Simulation summary

HSE gives Li7Al [P-1] (on the lattice of Ag7Al) an electronic density of states near the Fermi level (within about 0.2 eV) of 0.291 states/eV per atom.

PET-OMAD-S (machine-learned potential) gives cubic TiNb₁₅ [Pm3̄m] (+1.6% isotropic strain within the (110) plane) a V/N of 17.6 Å³/atom.

r²SCAN predicts that orthorhombic mercury difluoride (HgF₂) [Pnma] has a VRH shear modulus G of 20.48 GPa, an E_VRH of 57.14 GPa, a Hill-averaged Poisson ratio of 0.395, a polycrystalline longitudinal sound velocity of 3.416 km/s, an isotropic aggregate V_S of 1.423 km/s and a Debye temperature from elastic constants of 203.5 K.

r²SCAN gives Ag2CdGeSSe3 [Amm2] a directionally averaged hole effective mass (harmonic mean) of 0.192 mₑ and a total energy with respect to the Cm-ordered phase of 2.421 meV atom⁻¹.

HSE predicts that monoclinic BeAs₂ [C2/c] (-1.6% isotropic strain within the (001) plane) has a computed VBM–CBM gap of 0.92 eV.

PET-MAD-S 1.6+D3(BJ) (machine-learned potential) gives tetragonal MgCdHg₂Te₄ [I4̄2m] (remark: without LO-TO splitting) a highest Γ-point phonon frequency of 249 cm⁻¹.

MACE-MPA-0 (machine-learned potential) predicts that tetragonal CaNiGa₆ [P4/mmm] has a VRH shear modulus G of 30.22 GPa, an E_VRH of 77.53 GPa, an elastic tensor component C11 of 100.8 GPa, an elastic tensor component C12 of 28.98 GPa, an elastic tensor component C13 of 42.65 GPa and an elastic tensor component C33 of 107.2 GPa.

r²SCAN predicts that Ga6As5Sb [P3m1] (on the lattice of Al6As5Sb) has a bulk modulus of 65 GPa.

GGA-PBEsol predicts that monoclinic Ag₇Ni₃ [C2/m] has a formation energy from the elements of 0.19 eV atom⁻¹.

GGA-PBEsol gives rhombohedral Mn₂CrGeS₆ [R3] (+3% axial strain in the [0001] direction) a mean ε_trans of -0.872 %.

mBEEF gives La3RhIn3Sn2 [P-62m] (remark: doubtful: it includes the strain energy of another functional's geometry) a formation energy from the elements of -0.83 eV atom⁻¹.

HSE03 predicts that tetragonal LaCoGa₆ [P4/mmm] has a V/N of 18.1 Å³/atom.

v2-sregTM predicts that trigonal Hf₂VS₂Se₄ [P3̄m1] (-1.6% axial strain in the [0001] direction) has a net spin moment of 0.12 μB per atom.

GGA-PBEsol predicts that orthorhombic ScNiNO [Pmmm] has an a-axis lattice constant of 3.086 Å, a b of 3.088 Å, a c lattice constant of 4.185 Å, a calculated density of 5.566 g/cc and a ⟨d_NN⟩ of 2.092 Å.

r²SCAN predicts that monoclinic Sr₂WAgO₆ [C2/m] (+3.6% axial strain in the [001] direction) has an a-axis lattice constant of 10.27 Å, a b of 5.529 Å, a c lattice constant of 5.852 Å, a calculated density of 6.728 g/cc, a ⟨d_NN⟩ of 2.064 Å and a shortest Sr nearest-neighbour distance of 2.485 Å.

r²SCAN predicts that rhombohedral Ga₄BP₅ [R3m] (at p = 3 GPa) has a directionally averaged hole effective mass (harmonic mean) of 0.239 mₑ.

HSE predicts that monoclinic BaHfSb₂O₈ [C2/m] (+0.75% isotropic strain within the (001) plane) has a V/N of 17.7 Å³/atom.

r²SCAN predicts that monoclinic TlAg₂AuS₂ [C2/c] has a directionally averaged hole effective mass (harmonic mean) of 0.865 mₑ.

optB88-vdW predicts that orthorhombic Lu₂Zn₃Si [Fmmm] (remark: doubtful: it includes the strain energy of another functional's geometry) has a formation energy from the elements of -0.44 eV atom⁻¹.

SG4 predicts that C8H10 [Pbca] has a computed VBM–CBM gap of 5.64 eV.

HSE03 gives tetragonal YTiVIr₂ [I4̄m2] a computed VBM–CBM gap of 0.00 eV.

GGA-PBEsol gives monoclinic BaPbAs [P2₁/m] (remark: doubtful: it relaxed to a cell whose proportions differ from the given one's by over 8%) an electronic density of states near the Fermi level (within about 0.2 eV) of 0.627 states/eV per atom.

MS0 predicts that monoclinic Cu₈Sn₃ [C2/m] (at the lattice parameters of Ag₈Sn₃) has an electronic density of states near the Fermi level (within about 0.4 eV) of 0.313 states/eV per atom.

vdW-DF predicts that rhombohedral SrReF₆ [R3̄] has a largest atomic spin magnetic moment of 2.221 Bohr magnetons.

GGA-PBEsol gives rhombohedral FeCoNi₃ [R3m] (at p = 4 GPa) a V/N of 10.3 Å³/atom.

PBEsol+DMFT gives hexagonal RuGe [P6/mmm] a computed VBM–CBM gap of 0.00 eV. Experimentally, RuGe (B20 cubic, P213) has a band gap of 0.15 eV (ceramic, electrical resistivity).

PET-OMat-S (machine-learned potential) gives monoclinic Mn₂Fe₃Co₂Pt [C2/m] (uniaxial [001] strain of +3.6%, laterally clamped) an energy difference ΔE with respect to the unstrained lattice of 9.867 meV atom⁻¹ and a uniaxial stress (tension positive) of 6.945 GPa.

SevenNet-0 (machine-learned potential) gives hexagonal TiNbAlC [P6₃mc] a V/N of 14.4 Å³/atom.

PET-OMat-S (machine-learned potential) predicts that rhombohedral MgCd₄S₃Te₂ [R3m] has a formation energy from the elements of -0.62 eV atom⁻¹.

GGA-PBEsol gives trigonal Si₅Ge₆C [P3m1] (+0.75% axial strain in the [0001] direction) a computed VBM–CBM gap of 0.00 eV.

MS0 gives tetragonal TiVO₄ [I4₁md] an electronic density of states near the Fermi level (within about 0.4 eV) of 0.261 states/eV per atom, a spin polarization near the Fermi level of 100 % and a largest atomic spin magnetic moment of 1.047 Bohr magnetons.

HSE predicts that Ca2PH [P4/nmm] has a calculated density of 2.450 g/cc, a ⟨d_NN⟩ of 2.399 Å, an a-axis lattice constant of 4.346 Å, a c lattice constant of 8.046 Å and an average P-site bond length (14 nearest neighbors) of 3.179 Å.